HSE06 gives ReAl5 (Amm2) a volume of 14.8 Å³/atom.

PBEsol gives W2SO5 (P4mm) (+1% biaxial strain in the (110) plane) (remark: doubtful: it relaxed to a cell whose proportions differ from the given one's by over 8%) a volume of 18.2 Å³/atom.

Experiment gives InPO4 (Cmcm) a volume of 11.75 Å³/atom (diffraction). r2SCAN predicts that CrVO4-type indium phosphate (Cmcm) has a volume of 12.2 Å³/atom.

PET-OMAD-S (machine-learned potential) predicts that MoSc2B6 (P6/mmm) has a volume of 9.2 Å³/atom.